{"formula": "Ti2Nb3S4", "sg": "C2/m", "xc": "DFT-PBEsol", "bulk modulus B [GPa]": 127}
{"formula": "BaHfAs2", "sg": "R-3m", "xc": "DFT-r2SCAN", "bulk modulus B [GPa]": 70}
{"formula": "Mo2NbNi6O17Sb", "sg": "R3, #146", "xc": "r²SCAN+U+rVV10", "bulk modulus B [GPa]": 91}
{"formula": "Ni3O8Pt", "sg": "P4_332, #212", "xc": "r²SCAN+U", "bulk modulus B [GPa]": 117}
{"formula": "lanthanum vanadate (LaVO4)", "sg": "Pbcn, #60", "xc": "DFT-r2SCAN", "bulk modulus B [GPa]": 113, "experiment": "LaVO4 (P21/c): bulk modulus = 106 GPa (equation of state)"}
{"formula": "Al3N4V", "sg": "P6_3/mmc, #194", "xc": "DFT-r2SCAN", "bulk modulus B [GPa]": 293}
{"formula": "BaHfTe2", "sg": "P6_3/mmc, #194", "xc": "r²SCAN+rVV10", "bulk modulus B [GPa]": 58}
{"formula": "Ge8Si7Sn15TcTe", "sg": "P1, #1", "xc": "DFT-r2SCAN", "bulk modulus B [GPa]": 57}